[PBE+D3(BJ)] CdMgBr2I2 (Pmm2): volume = 36 Å³ per atom
[r2SCAN] HfVB2 (Pmn21): volume = 11 Å³ per atom
[SevenNet-0 (machine-learned potential)] wurtzite LiF: volume = 11 Å³ per atom; vs experiment: LiF (Fm-3m): volume 8.17 Å³/atom (diffraction)
[GFN1-xTB (tight binding)] diamond-cubic Ge (Fd-3m), at 3 GPa: volume = 23 Å³ per atom; vs experiment: Ge (Fd-3m) at ambient pressure: volume 22.63 Å³/atom (298 K, diffraction)
[PBEsol] YTaAg3Ga3 (P-4m2), +1.5% biaxial strain in the (110) plane: volume = 18 Å³ per atom
[PBEsol] MnFeAs (P4/nmm), (001) plane strained biaxially by +1%: volume = 13 Å³ per atom; vs experiment: unstrained MnFeAs (P4/nmm): volume 14.00 Å³/atom (diffraction)
[PBE] Ti3SeS2 (P-6m2), under uniaxial strain of +1% in the [0001] direction: volume = 16 Å³ per atom
[PET-MAD-S 1.6 (machine-learned potential)] Sr2Ti2O3Se3 (Cmmm), under 1.5 GPa: volume = 18 Å³ per atom
[rev-vdW-DF2] GaPSe3 (R-3): volume = 24 Å³ per atom
[PBE] MnZnPI (Cm), (010) plane strained biaxially by +2.25%: volume = 27 Å³ per atom
[SevenNet-0 (machine-learned potential)] GdZnTl (P63/mmc), (0001) plane strained biaxially by +1.6%: volume = 24 Å³ per atom
[SevenNet-l3i5 (machine-learned potential)] Cu3ZnO4 (Pmm2): volume = 11 Å³ per atom
[PBEsol] Pt2Si (P63/mmc), at 20 GPa: volume = 13 Å³ per atom; vs experiment: Pt2Si (I4/mmm) at ambient pressure: volume 15.49 Å³/atom (diffraction)
[PBE] TaNbCo6 (P4/mmm), (100) plane strained biaxially by +1.2%: volume = 12 Å³ per atom
[PBE] PtCu2 (C2/m): volume = 13 Å³ per atom
[MACE-MPA-0 (machine-learned potential)] LiCoF4 (P21/c), under uniaxial strain of -3% in the [100] direction (remark: not the ground state): volume = 11 Å³ per atom; vs experiment: unstrained LiCoF4 (P21/c): volume 10.61 Å³/atom (diffraction)
[PBE] YScAlN3 (I4mm), under 6 GPa: volume = 12 Å³ per atom
[r2SCAN] RuSi (P63/mmc): volume = 14 Å³ per atom
[rSCAN] ScAlTa2O8 (P2): volume = 11 Å³ per atom
[SCAN] KCu4O3 (P4/mmm): volume = 13 Å³ per atom
[PBEsol] KMnH3 (Pm-3m): volume = 11 Å³ per atom
[PBE] ε-Cu3Sb (Pmmn): volume = 16 Å³ per atom
[SevenNet-0 (machine-learned potential)] Ca2HfRuO6 (C2/m): volume = 12 Å³ per atom
[r2SCAN] Zn8S5Se3 (P3m1), (0001) plane strained biaxially by +1%: volume = 21 Å³ per atom